Computed values

We ran MACE-MPA-0 (machine-learned potential) on Ca2TaPbO6 in R3, #146 (remark: without LO-TO splitting) and found that its maximum zone-center phonon frequency (no LO-TO splitting) is 706 1/cm.
When tetragonal CHN in I4mm is calculated with PET-OMAD-S+D3(BJ) (machine-learned potential) (remark: without LO-TO splitting), the maximum zone-center phonon frequency (no LO-TO splitting) is 3015 1/cm.
When KScTe2 in R-3m is calculated with PET-OMat-S (machine-learned potential) (remark: without LO-TO splitting), the maximum zone-center phonon frequency (no LO-TO splitting) is 225 1/cm.
When 2H β-CuCNS (ε_[1-100] = -1.6%, uniaxial) is calculated with PBEsol (remark: without LO-TO splitting), the maximum zone-center phonon frequency (no LO-TO splitting) is 2197 1/cm. Measurements on unstrained CuCNS (3-layer polytype, R3m) find a highest zone-centre phonon of 2173 cm⁻¹ (powder, Raman).
When C8H6S2 in P21/c, #14 is calculated with r²SCAN+D3(BJ) (remark: without LO-TO splitting), the maximum zone-center phonon frequency (no LO-TO splitting) is 3246 1/cm.
We ran PBEsol on LiIBr2 in P63/mmc, #194 (remark: without LO-TO splitting) and found that its maximum zone-center phonon frequency (no LO-TO splitting) is 262 1/cm.
We ran SevenNet-l3i5 (machine-learned potential) on MnNi2Al3 in P4/mmm, #123 (remark: not the ground state; without LO-TO splitting) and found that its maximum zone-center phonon frequency (no LO-TO splitting) is 357 1/cm.
When Sn2Si2CGe3 in Cmm2, #35 is calculated with PET-OMAD-S (machine-learned potential) (remark: without LO-TO splitting), the maximum zone-center phonon frequency (no LO-TO splitting) is 589 1/cm.